DFT results

| Compound | Symmetry | Case | Theory | Computed Eg^dir [eV] | experiment |
|---|---|---|---|---|---|
| Cs2HfCl6 | Fm-3m | on the lattice of Cs2GeCl6 | HSE06@PBE | 5.798 | unstrained Cs2HfCl6 (Fm-3m): optical gap 5.6 eV (powder, photoluminescence excitation maximum of the intrinsic 375 nm emission) |
| SiSSe | P3m1 | +1.5% shear strain between [1-100] and [0001] | r2SCAN0 | 3.128 | - |
| YGaAlN3 | C2/m | - | GGA-PBEsol | 2.153 | - |
| Pb3Sn2TiO9 | Pm | +1.6% biaxial strain in the (001) plane | HSE03 | 2.803 | - |
| Li8GeO6 | P6_3cm, no. 185 | under uniaxial strain of -1% in the [1-100] direction | HSE06@PBE | 5.405 | - |
| Ga3InPAs3 | Pm, no. 6 | - | PBE0@PBE | 1.628 | - |
| Li3CuO3 | P42/mnm | +3% biaxial strain in the (001) plane, other dimensions held | B3LYP | 3.157 | - |
| WO3 | Pm-3m | +1.2% uniaxial strain along [111] | GW (G0W0@PBEsol) | 2.229 | unstrained WO3 (P21/c): smallest direct gap 3.5 eV (direct optical gap, photoelectrochemical) |